Computed values

Crystal	Space group	System	Method	Remark	Bulk modulus K [GPa]	measured
Nb4TiCN4	R3m	-	PET-OMat-S (machine-learned potential)	-	273	-
SnGeTe4	P-3m1	-	LDA	-	57	-
ordered Hf<sub>0.25</sub>Zr<sub>0.75</sub>O<sub>2</sub>	Immm	-	PBE	-	199	-
Al<sub>3</sub>NP<sub>2</sub>	P3m1	-	PET-MAD-S 1.6 (machine-learned potential)	-	97	-
ordered Cs<sub>0.5</sub>Rb<sub>0.5</sub>Os<sub>2</sub>O<sub>6</sub>	I-4m2	-	MACE-MPA-0 (machine-learned potential)	doubtful	117	-
HfZrN2	P4/mmm	-	PBEsol	-	278	-
vanadium molybdenum nitride (VMo<sub>3</sub>N<sub>2</sub>)	C2/m	-	PET-OMat-S (machine-learned potential)	-	273	-
ordered In<sub>0.75</sub>Sc<sub>0.25</sub>N	P3m1	on the lattice of In3AlN4	PBEsol	-	183	-
titanium molybdenum nitride (TiMoN)	P3m1	-	SevenNet-l3i5 (machine-learned potential)	-	276	-
ordered Zr<sub>0.5</sub>Ti<sub>0.5</sub>OS	Cmmm	-	MACE-MPA-0 (machine-learned potential)	-	105	-
ordered Ta<sub>0.5</sub>Nb<sub>0.5</sub>C	Imma	-	PET-MAD-S 1.6 (machine-learned potential)	-	233	-
alpha-quartz silica	P3<sub>2</sub>21	-	PBE	-	37	bulk modulus = 38 GPa (α-quartz)
In2GaSb3	P3m1	-	MACE-MPA-0 (machine-learned potential)	-	43	-
Cd<sub>6</sub>S<sub>3</sub>Se<sub>2</sub>Te	Cm	-	Stillinger-Weber (force field)	-	55	-
lead tin selenide (PbSnSe<sub>2</sub>)	R-3m	-	LDA	-	59	-
ordered Si<sub>0.5</sub>Ge<sub>0.5</sub>	P-6m2	-	r2SCAN	-	86	-
cesium strontium gallium hydride (CsSrGa<sub>4</sub>H<sub>4</sub>)	P2/m	-	PET-OMat-S (machine-learned potential)	-	30	-
Mg4AsCl5	P-62m	-	SevenNet-l3i5 (machine-learned potential)	-	37	-
In2AlN3	I-4m2	-	PBE	-	143	-
Ti<sub>2</sub>Zn intermetallic	I4/mmm	on the lattice of Hf2Zn	PET-MAD-S 1.6 (machine-learned potential)	-	56	-
ordered InP<sub>0.5</sub>As<sub>0.5</sub>	Pmn2<sub>1</sub>	-	PBEsol	-	60	-
ordered ZnTe<sub>0.25</sub>Se<sub>0.75</sub>	P-43m	-	r2SCAN+D3(BJ)	-	64	-
niobium tungsten silicide (Nb<sub>3</sub>WSi<sub>2</sub>)	C2	-	PET-MAD-S 1.6 (machine-learned potential)	-	180	-
NbNi4	I4/m	-	MACE-MPA-0 (machine-learned potential)	-	208	-
NbP	P63/mmc	started as NiAs type	PBE	-	185	NbP (I41md): bulk modulus = 207 GPa (synchrotron XRD in a diamond anvil cell)
ZrVF6	Fm-3m	-	r2SCAN	-	85	-
bismuth indium nitride (BiInN<sub>2</sub>)	P4/mmm	-	PET-MAD-S 1.6 (machine-learned potential)	-	151	-
hafnium vanadium silicide (HfV<sub>3</sub>Si<sub>4</sub>)	Pm	-	PET-OMAD-S (machine-learned potential)	-	168	-
CrHI	P6<sub>3</sub>/mmc	-	SevenNet-0 (machine-learned potential)	-	31	-
Mg3Al2O6	R3m	-	SevenNet-l3i5 (machine-learned potential)	-	155	-
spinel MgIn2O4	Fd-3m	-	PET-MAD-S 1.6 (machine-learned potential)	-	150	-
Heusler Co<sub>2</sub>MnSi	-	on the lattice of Co2MnGa	MACE-MPA-0 (machine-learned potential)	-	144	-